Crystal, Symmetry, Theory, Remark, Result, experiment
monoclinic Cu3F6KO8P3, C2/c, r²SCAN, -, gap slope with pressure 13.7 meV/GPa; theoretical gap slope with log volume -0.42 eV; theoretical least direct gap slope with log volume -0.35 eV; log moment slope with log volume 0.09; hydrostatic bulk modulus 30.8 GPa, -
trigonal IrO6SnSr, P-31c, r²SCAN, -, gap slope with pressure -7.3 meV/GPa; theoretical gap slope with log volume 0.64 eV; theoretical least direct gap slope with log volume 0.10 eV; log moment slope with log volume 0.06; hydrostatic bulk modulus 86.7 GPa, -
orthorhombic Ba4CaMo3O12, Immm, r2SCAN+U, -, gap slope with pressure -17.4 meV/GPa; theoretical gap slope with log volume 2.52 eV; log moment slope with log volume 0.53; hydrostatic bulk modulus 145 GPa, -
rhombohedral B2LaO6Sc, R-3, r²SCAN, -, gap slope with pressure 44.7 meV/GPa; theoretical gap slope with log volume -6.12 eV; hydrostatic bulk modulus 137 GPa, -
monoclinic INaO6Sr2, P2_1/c, r²SCAN, -, gap slope with pressure 63.3 meV/GPa; theoretical gap slope with log volume -5.02 eV; theoretical least direct gap slope with log volume -4.76 eV; hydrostatic bulk modulus 79.2 GPa, -
orthorhombic F4K2OTe, Cmcm, r²SCAN, -, gap slope with pressure -58.1 meV/GPa; theoretical gap slope with log volume 1.22 eV; theoretical least direct gap slope with log volume 1.41 eV; hydrostatic bulk modulus 21.0 GPa, -
tetragonal Ba6S14Zn6Zr, I4/mcm, r2SCAN+rVV10, -, gap slope with pressure -29.2 meV/GPa; theoretical gap slope with log volume 1.56 eV; theoretical least direct gap slope with log volume 1.55 eV; hydrostatic bulk modulus 53.4 GPa, -
LiPdGaO4, Imma, r²SCAN, -, gap slope with pressure 7.7 meV/GPa; theoretical gap slope with log volume -1.03 eV; theoretical least direct gap slope with log volume -0.47 eV; hydrostatic bulk modulus 133 GPa, -
orthorhombic S5Sm2Sn, Pbam, r²SCAN, 4f levels left out, gap slope with pressure 1.1 meV/GPa; theoretical gap slope with log volume -0.09 eV; theoretical least direct gap slope with log volume -0.55 eV; hydrostatic bulk modulus 80.8 GPa, -
pyrite FeS2, Pa-3, r²SCAN, -, gap slope with pressure -13.0 meV/GPa; theoretical gap slope with log volume 2.02 eV; theoretical least direct gap slope with log volume 1.81 eV; hydrostatic bulk modulus 155 GPa, "pressure slope of the gap -11.3 meV/GPa (pyrite, linear decrease up to 28 GPa), bulk modulus 143 GPa (pyrite, from measured single-crystal elastic constants)"
S4I2O15, P1, r2SCAN+rVV10, -, gap slope with pressure -80.4 meV/GPa; theoretical gap slope with log volume 1.74 eV; theoretical least direct gap slope with log volume 1.58 eV; hydrostatic bulk modulus 21.7 GPa, -
SrYBS4, P21/m, r²SCAN, -, gap slope with pressure -26.9 meV/GPa; theoretical gap slope with log volume 1.47 eV; theoretical least direct gap slope with log volume 0.56 eV; hydrostatic bulk modulus 54.6 GPa, -
monoclinic C4H21NO6, P2_1/m, r2SCAN+rVV10, -, gap slope with pressure 157 meV/GPa; theoretical gap slope with log volume -2.41 eV; theoretical least direct gap slope with log volume -2.90 eV; hydrostatic bulk modulus 15.3 GPa, -
CCTO (CaCu3O12Ti4), -, r²SCAN, -, gap slope with pressure -0.7 meV/GPa; theoretical gap slope with log volume 0.16 eV; theoretical least direct gap slope with log volume 0.30 eV; log moment slope with log volume 0.22; hydrostatic bulk modulus 228 GPa, "bulk modulus 212 GPa (powder, energy-dispersive X-ray diffraction to 46 GPa at room temperature)"
monoclinic Cr2O8Ti, C2/c, r2SCAN+rVV10, -, gap slope with pressure -11.9 meV/GPa; theoretical gap slope with log volume 0.14 eV; theoretical least direct gap slope with log volume 0.26 eV; hydrostatic bulk modulus 12.1 GPa, -
Ca2BiAlO6, P21/c, r²SCAN, -, gap slope with pressure 47.3 meV/GPa; theoretical gap slope with log volume -7.59 eV; theoretical least direct gap slope with log volume -8.21 eV; hydrostatic bulk modulus 160 GPa, -
triclinic Cs4Fe2S5, P-1, r2SCAN+rVV10, -, gap slope with pressure -46.5 meV/GPa; theoretical gap slope with log volume 0.88 eV; theoretical least direct gap slope with log volume 0.86 eV; log moment slope with log volume 0.11; hydrostatic bulk modulus 19.0 GPa, -
rhombohedral B2InO6Sc, R-3, r²SCAN, -, gap slope with pressure 55.5 meV/GPa; theoretical gap slope with log volume -9.34 eV; hydrostatic bulk modulus 168 GPa, -
rhombohedral C6H18B3Cl6N3Si3, R3c, r2SCAN+rVV10, -, gap slope with pressure 135 meV/GPa; theoretical gap slope with log volume -1.39 eV; hydrostatic bulk modulus 10.3 GPa, -
TeSe2, P-3m1, r2SCAN+rVV10, -, gap slope with pressure -148 meV/GPa; theoretical gap slope with log volume 3.86 eV; theoretical least direct gap slope with log volume 3.86 eV; hydrostatic bulk modulus 26.1 GPa, -
monoclinic C10H10CdCl2N2, P2_1/c, r2SCAN+rVV10, -, gap slope with pressure -30.9 meV/GPa; theoretical gap slope with log volume 0.41 eV; theoretical least direct gap slope with log volume -0.58 eV; hydrostatic bulk modulus 13.4 GPa, -
monoclinic HfLa2O5, C2/c, r²SCAN, -, gap slope with pressure 9.3 meV/GPa; theoretical gap slope with log volume -1.35 eV; theoretical least direct gap slope with log volume -1.06 eV; hydrostatic bulk modulus 145 GPa, -
triclinic In2S2Te2Zn, P1, r2SCAN+rVV10, -, gap slope with pressure 44.4 meV/GPa; theoretical gap slope with log volume -1.59 eV; theoretical least direct gap slope with log volume -1.59 eV; hydrostatic bulk modulus 35.9 GPa, -
MgSc2Se4 spinel, -, r²SCAN, -, gap slope with pressure -19.2 meV/GPa; theoretical gap slope with log volume 1.21 eV; theoretical least direct gap slope with log volume 1.21 eV; hydrostatic bulk modulus 62.9 GPa, -